First-principles data

- paratellurite (TeO₂), +2.4% strain applied along the [100] axis: DFT-HSE06 calculated direct band gap 4.227 eV [experimental value: unstrained TeO2 (alpha-TeO2 (paratellurite), P41212): smallest direct gap = 3.79 eV (powder, diffuse reflectance spectroscopy)]
- Ba₂Al₃Si (space group P-6m2, No. 187): PET-OMAD-S (machine-learned potential) volume 28.5 Å³ per atom
- Zr2ZnAl (space group I4/mmm): DFT-r2SCAN heat of formation -0.39 eV per atom
- AgNi₂InSb (space group P3m1, No. 156): MS-PBEl calculated bandgap 0.00 eV
- delafossite CuAlO₂ (space group R-3m, No. 166), +1.6% uniaxial deformation along [11-20], cell otherwise fixed: r2SCAN+D4 strain energy 2.458 meV per atom, uniaxial stress σ (positive in tension) 4.926 GPa
- PbZnO₂ (space group Pnma, No. 62), pressure: 8 GPa: PET-OMat-S+D3(BJ) (machine-learned potential) volume 13.2 Å³ per atom
- Rb₂VMnF₆ (space group Fm-3m, No. 225): TPSSh magnetization M 0.20 Bohr magnetons per atom
- CuAgHgSnSe₂Te₂ (space group C2, No. 5), ε_biax = +0.8% in the (010) plane: DFT-PBEsol lowest optical phonon frequency at Γ (imaginary shown as negative) 23.99 cm^-1
- CsRbK2OI2 (space group I4mm): N12 C33 13.30 GPa, C44 1.31 GPa, ν (Hill average) 0.307
- ordered Mg₀.₅Cd₀.₅SnPAs (space group P1, No. 1): DFT-HSE06 maximum distance from Cd to its first-shell neighbors 2.671 Å
- ScAlWO₆ (space group P-31c, No. 163): DFT-PBEsol C13 114.8 GPa, C33 230.9 GPa, C44 90.62 GPa, ν (Hill average) 0.284, polycrystalline longitudinal sound velocity 7.097 km s⁻¹, polycrystalline transverse sound velocity 3.895 km s⁻¹
- CdIn₂GeSbAs₃ (space group Cm, No. 8), +1.5% strain applied along the [010] axis: SevenNet-l3i5 (machine-learned potential) (remark: without LO-TO splitting) maximum zone-center phonon frequency (no LO-TO splitting) 221 cm^-1
- ordered In₀.₇₅Ga₀.₂₅Sb₀.₂₅As₀.₇₅ (space group Amm2, No. 38): DFT (LDA) lowest optical phonon frequency at Γ (imaginary shown as negative) 40.51 cm^-1
- LiMgTlF₄ (space group I4mm, No. 107): HSE06+BSE binding energy of the lowest Q = 0 exciton 1.067 eV, E_X (lowest bright state) 3.725 eV, index of refraction n at a wavelength of 589 nm accounting for electron-hole attraction 1.820
- ZrSnO₄ (space group I-4m2, No. 119): DFT-PBEsol heat of formation -2.57 eV per atom
- K2In2Si3GeO12 (space group P1): DFT-PBEsol bulk modulus K 102 GPa
- ScMnCo₄ (space group F-43m, No. 216): r2SCAN+rVV10 magnetization M 1.64 Bohr magnetons per atom
- ordered TlGaSe₁.₅Te₀.₅ (space group R3m, No. 160), ε_biax = +0.8% in the (0001) plane: r2SCAN+D3(BJ)-ATM calculated direct band gap 0.322 eV
- NiIn₂S₄ (space group C2/m, No. 12): r2SCAN+rVV10 (remark: doubtful) directionally averaged hole effective mass (harmonic mean) 1.133 m_e
- ordered Ba₀.₂₅Sr₀.₂₅Ca₀.₅S₂ (space group P2, No. 3): DFT-PBEsol average electron effective mass 0.61 m_e
- rocksalt TiC, +1.5% uniaxial deformation along [110], cell otherwise fixed: TPSS near-Fermi-level density of states (DOS, window half-width ≈ 0.2 eV) 0.149 states/eV per atom, strain energy 2.578 meV per atom, uniaxial stress σ (positive in tension) 7.112 GPa
- cubic CaTiO₃: DFT-HSE06 volumetric mass density 3.978 g/cm^3, average nearest-neighbor distance ⟨d_NN⟩ 2.080 Å, cell length a 3.843 Å, average of the 6 shortest interatomic distances from the Ti site 1.921 Å [experimental value: a = 3.897 Å (cubic perovskite); CaTiO3 (orthorhombic perovskite, Pnma): density = 4.03 g/cm³]
- Mg₂LaTaO₆ (space group R-3, No. 148): DFT-PBEsol (remark: without LO-TO splitting) maximum zone-center phonon frequency (no LO-TO splitting) 761 cm^-1
- Rb₂LaBiTe₄ (space group P2/m, No. 10), same cell size and shape as Cs₂LaBiTe₄: DFT-HSE06 calculated bandgap 2.01 eV
- NiCu2Al (space group P4/mmm): r2SCAN+rVV10 near-Fermi-level density of states (DOS, window half-width ≈ 0.2 eV) 0.443 states/eV per atom, Fermi velocity averaged over the Fermi surface 5.715 10⁵ m/s
- Cs2K3NaH4Cl2 (space group C2): DFT-r2SCAN (remark: doubtful) directionally averaged hole effective mass (harmonic mean) 2.360 m_e
- Cs2PuBr5Cl (space group Cm): DFT-PBEsol (remark: doubtful: the gap is so narrow that the bands may be inverted) average electron effective mass 2.60 m_e
- Ca₂Pd₃Au (space group R-3m, No. 166): DFT-PBEsol calculated bandgap 0.00 eV
- theta-Al₂O₃: DFT-r2SCAN calculated bandgap 5.55 eV [experimental value: band gap = 7.4 eV (θ)]
- LiICl₂ (space group P6₃/mmc, No. 194): DFT-PBEsol average electron effective mass 0.51 m_e
- CuNiO2 (space group C2/m), +1% biaxial strain in the (001) plane, other dimensions held: DFT-PBEsol lowest optical phonon frequency at Γ (imaginary shown as negative) 128.9 cm^-1
- YNbGe (space group P4/nmm, No. 129): DFT-HSE06 near-Fermi-level density of states (DOS, window half-width ≈ 0.2 eV) 0.892 states/eV per atom